layered perovskite Ca2Nb2O7 (P21): theory against experiment

### Volume
| source | value | notes |
|---|---|---|
| r2SCANh | 12.64 Å³/atom | calculated |
| r2SCAN+rVV10 | 12.57 Å³/atom | calculated |
| r2SCAN+D3(BJ)-ATM | 12.61 Å³/atom | calculated |
| MACE-MPA-0 (machine-learned potential) | 13.26 Å³/atom | calculated |
| DFT-PBEsol | 12.55 Å³/atom | calculated |
| hybrid DFT (HSE06) | 12.72 Å³/atom | calculated |
| DFT (r2SCAN) | 12.72 Å³/atom | calculated |
| measured | 12.75 Å³/atom | diffraction |

### Static dielectric constant
| source | value | notes |
|---|---|---|
| DFT-PBEsol | 37.73 | calculated |
| r2SCANh | 34.9 | calculated |
| DFT (r2SCAN) | 35.9 | calculated |
| r2SCAN+D3(BJ)-ATM | 33.97 | calculated |
| measured | 45 | 298 K, approximate, at 50 MHz |

### Density
| source | value | notes |
|---|---|---|
| r2SCAN+rVV10 | 4.54 g/cm³ | calculated |
| hybrid DFT (HSE06) | 4.49 g/cm³ | calculated |
| r2SCANh | 4.51 g/cm³ | calculated |
| DFT (r2SCAN) | 4.49 g/cm³ | calculated |
| measured | 4.39 g/cm³ | - |

### Formation energy
| source | value | notes |
|---|---|---|
| hybrid DFT (HSE06) | -3.028 eV/atom | calculated |
| MACE-MPA-0 (machine-learned potential) | -3.024 eV/atom | calculated |
| r2SCAN+D3(BJ)-ATM | -3.227 eV/atom | calculated |
| DFT (r2SCAN) | -3.2 eV/atom | calculated |
| DFT-PBEsol | -3.011 eV/atom | calculated |
| r2SCAN+rVV10 | -3.249 eV/atom | calculated |
| r2SCANh | -3.212 eV/atom | calculated |
| measured | -3346 kJ/mol, or -3.153 eV/atom | formation enthalpy, 298.15 K |